As measured, unstrained VB2 (P6/mmm) has a volume of 7.93 Å³/atom (295 K, diffraction). AlB2-type vanadium diboride (-2% (0001) biaxial strain) was studied in MACE-MPA-0 (machine-learned potential), where its V/N equals 7.6 Å3/atom.
open-framework silicon (Si24) was studied in LDA, where its wavenumber of the lowest-lying optical phonon at the Brillouin zone centre (negative if imaginary) equals 55.18 1/cm.
Measurements on unstrained MoSi2 (hexagonal C40, P6222) find a = 4.642, c = 6.529 Å (metastable phase). Measurements on unstrained MoSi2 (β, CrSi2 type, P6222) find a density of 6.32 g/cm³. beta-MoSi2 [P6222] (+3.6% biaxial strain in the (0001) plane) was studied in PBEsol, where its a equals 4.745 Å, its unit-cell parameter c equals 6.445 Å, its density ρ equals 6.031 g/cm3, its average distance from each atom to its closest neighbor equals 2.542 Å, its shortest Si–neighbor distance in the first coordination shell equals 2.536 Å and its longest Si–neighbour distance in the first coordination sphere equals 2.763 Å.
Within PBEsol, a 2D slab of BiSbSe$_{2}$Te (in-plane ε$_{xx}$ = ε$_{yy}$ = -1%) is found to have an E$_{vac}$ − E$_{VBM}$ of 5.51 eV.